{"compound": "monoclinic Ge4Si", "space_group": "C2/m, no. 12", "experiment": "Ge0.8Si0.2 (diamond, random alloy, Fd-3m): band gap 0.85 eV (300 K)", "method": "HSE06@PBE", "theoretical electronic band gap [eV]": 0.94}
{"compound": "(11-20)-oriented rhombohedral zinc indium aluminum oxide ZnInAlO4 surface", "space_group": "R3m, no. 160", "system": "6.6 Å film", "method": "HSE03", "theoretical electronic band gap [eV]": 2.98}
{"compound": "(11-20)-oriented rhombohedral RbAsF6 surface", "space_group": "R-3, no. 148", "system": "7.8 Å film", "method": "HSE03", "theoretical electronic band gap [eV]": 7.25}
{"compound": "wurtzite AlN", "space_group": "P63mc", "experiment": "band gap 6.0 eV (wurtzite, 300 K)", "method": "PBE0@PBE", "theoretical electronic band gap [eV]": 6.18}
{"compound": "indium aluminum gallium selenide In4AlGaSe6", "system": "ultrathin sheet", "method": "PBE+D3", "theoretical electronic band gap [eV]": 1.93}
{"compound": "WSiGe", "space_group": "P3212", "system": "(0001) surface, 4.5 Å film", "method": "DFT-LDA", "theoretical electronic band gap [eV]": 0.00}
{"compound": "Sb2S3", "space_group": "Pnma", "experiment": "band gap 1.7 eV (antimonite)", "method": "HSE06@PBE", "theoretical electronic band gap [eV]": 1.71}
{"compound": "monoclinic indium gallium aluminum antimonide InGa2AlSb4", "space_group": "Pm, no. 6", "method": "GGA-PBEsol", "theoretical electronic band gap [eV]": 0.00}
{"compound": "CuPt-ordered Ga2PAs", "space_group": "R3m", "system": "(11-20) surface, 8.0 Å film", "experiment": "bulk Ga2PAs (alloy, F-43m): band gap 2.0 eV (300 K)", "method": "PBE0@PBE", "theoretical electronic band gap [eV]": 2.49}
{"compound": "rhombohedral SnBiSbSe4", "space_group": "R3m, no. 160", "system": "ultrathin sheet, 1 layer", "method": "rev-vdW-DF2", "theoretical electronic band gap [eV]": 0.54}
{"compound": "alpha-PbO2-type GeO2", "experiment": "GeO2 (rutile, P42/mnm): band gap 4.68 eV", "method": "GLLB-SC", "theoretical electronic band gap [eV]": 3.80}
{"compound": "trigonal ZrSSe", "space_group": "P3m1, no. 156", "system": "ultrathin sheet, 5 layers", "experiment": "ZrSSe (P-3m1): band gap 1.46 eV (single crystal, n-type, approximate)", "method": "HSE06@PBE", "remark": "doubtful: differences from other cells or methods may come from unequal k-meshes, smearings or other settings", "theoretical electronic band gap [eV]": 1.22}
{"compound": "NiSi", "system": "(100) film, about 8 Å thick, with Al for the outermost Si", "method": "DFT-LDA", "theoretical electronic band gap [eV]": 0.00}
{"compound": "orthorhombic potassium silver phosphide K2AgP", "space_group": "Cmcm, no. 63", "method": "GGA-PBE", "theoretical electronic band gap [eV]": 1.22}
{"compound": "monoclinic SnPbGeSiO8", "space_group": "P2, no. 3", "method": "LAK", "theoretical electronic band gap [eV]": 1.59}
{"compound": "Bi2Sb6SeS11", "space_group": "Pm", "method": "rev-vdW-DF2", "theoretical electronic band gap [eV]": 0.29}
{"compound": "monoclinic Al2PAs", "space_group": "Pm, no. 6", "method": "PBE0", "theoretical electronic band gap [eV]": 2.66}
{"compound": "(010)-oriented monoclinic hafnium zirconium oxide HfZrO4 surface", "space_group": "Pc, no. 7", "system": "15.1 Å film", "method": "HSE06@PBE", "theoretical electronic band gap [eV]": 5.31}
{"compound": "(11-20)-oriented rhombohedral CsBrF6 surface", "space_group": "R-3, no. 148", "system": "8.0 Å film", "method": "HSE06@PBE", "theoretical electronic band gap [eV]": 5.24}
{"compound": "(100)-oriented orthorhombic tantalum vanadium phosphide TaVP2 surface", "space_group": "Imm2, no. 44", "system": "6.4 Å film", "method": "GGA-PBE", "theoretical electronic band gap [eV]": 0.00}
{"compound": "(100)-oriented orthorhombic Pt2GeSi surface", "space_group": "Pmn21, no. 31", "system": "5.4 Å film", "method": "RPBE", "theoretical electronic band gap [eV]": 0.00}
{"compound": "Ga2TeS", "system": "ultrathin sheet", "method": "HSE06@PBE", "theoretical electronic band gap [eV]": 1.52}
{"compound": "trigonal indium gallium aluminum nitride In2GaAl3N6", "space_group": "P31m, no. 157", "method": "HSE", "theoretical electronic band gap [eV]": 2.59}
{"compound": "monoclinic magnesium zinc oxide Mg3ZnO4", "space_group": "C2/m, no. 12", "method": "GGA-PBEsol", "theoretical electronic band gap [eV]": 3.18}